Computed values

SnGe3Te4 in Cmmm; PBE; unit-cell edge length a 8.651 angstrom; b 12.22 angstrom; c-axis lattice parameter 4.319 angstrom; calculated density 6.159 g/cc; nearest-neighbor distance averaged over all atoms 3.020 angstrom
Si4C3Ge in Pmm2; rev-vdW-DF2; unit-cell edge length a 2.831 angstrom; b 3.033 angstrom; c-axis lattice parameter 12.84 angstrom; calculated density 3.329 g/cc; nearest-neighbor distance averaged over all atoms 1.969 angstrom; shortest Si nearest-neighbour distance 1.830 angstrom
ilmenite-type LiNbO3; r2SCAN; unit-cell edge length a 5.209 angstrom; c-axis lattice parameter 14.22 angstrom; calculated density 4.408 g/cc; nearest-neighbor distance averaged over all atoms 1.936 angstrom [lab value: a = 5.212, c = 14.356 Å (powder, Powder X-ray Rietveld refinement); LiNbO3 (R3c): density = 4700 kg/m³, or 4.7 g/cm³ (single crystal, trigonal 3m)]
HfTiN in Cmmm, +3.6% [001] uniaxial strain; PBEsol; unit-cell edge length a 6.908 angstrom; b 7.412 angstrom; c-axis lattice parameter 3.232 angstrom; calculated density 9.649 g/cc; nearest-neighbor distance averaged over all atoms 2.113 angstrom; shortest Ti nearest-neighbour distance 2.078 angstrom